DFT results

crystal & space group & case & experiment & theory & remark & result \\
\hline
ordered Ge₀.₅Si₀.₅O₂ & C2 & (100) face, 4.2 Å slab & - & RPBE & doubtful: it includes the strain energy of another functional's geometry & E_surf 0.43 J m-2 \\
Mo₃MnAl₂ intermetallic & P4mm & - & - & DFT (PBEsol) & - & average volume per atom 14.3 Å³ per atom \\
GeBi₂Te₄ & R3m & atomically thin sheet, 1L & - & rev-vdW-DF2 & doubtful & ionisation energy 5.43 eV \\
GaP & I-4m2 & under +2.4% of biaxial strain in the (001) plane & unstrained GaP (zinc blende, F-43m): band gap = 2.26 eV (indirect) & HSE06@PBE & - & calculated largest eigenvalue gap in the neighborhood of the Fermi level 2.007 eV; calculated E_LUMO − E_HOMO 2.007 eV \\
silver lithium sulfide AgLiS & Cmcm & - & - & PBE+D3 & doubtful: it includes the strain energy of another functional's geometry & enthalpy of formation -0.69 eV/atom \\
Ir₃Rh intermetallic & I4/mmm & - & - & DFT (PBEsol) & - & electronic density of states near the Fermi level (within about 0.4 eV) 1.018 states/eV per atom \\
platinum nickel silicide PtNiSi₂ & Pmc2₁ & (010) face, 17.6 Å slab & - & r2SCAN meta-GGA & - & E_surf 2.21 J m-2 \\
zinc-blende GaN & F-43m & - & GaN (P63mc): volume = 11.52 Å³/atom (diffraction) & CHGNet 0.3.0 (machine-learned potential) & - & average volume per atom 11.7 Å³ per atom \\
Mg₆SeSTe₄ & C2/m & - & - & DFT (PBE) & doubtful: it includes the strain energy of another functional's geometry & formation energy referenced to the Immm phases of Mg₃SeTe₂ and Mg₃STe₂ 0.604 meV per atom \\
niobium chromium aluminum carbide NbCrAlC & P6̄m2 & (112̄0) face, 4.5 Å slab & - & DFT (PBEsol) & - & vacuum work function 3.84 eV \\
Zn₂CdGa₂GeO₈ & Cm & - & - & PBE+D3(BJ) & doubtful: it includes the strain energy of another functional's geometry & enthalpy of formation -1.50 eV/atom \\
Zr2As3Se & P4mm & S substituting for Se, 1 in 4 & - & r2SCAN meta-GGA & - & a-axis length 3.800 Å; c lattice constant 8.057 Å; average distance from the dopant site to its 5 nearest neighbors 2.798 Å; relative variation of the volume per atom -0.820 % \\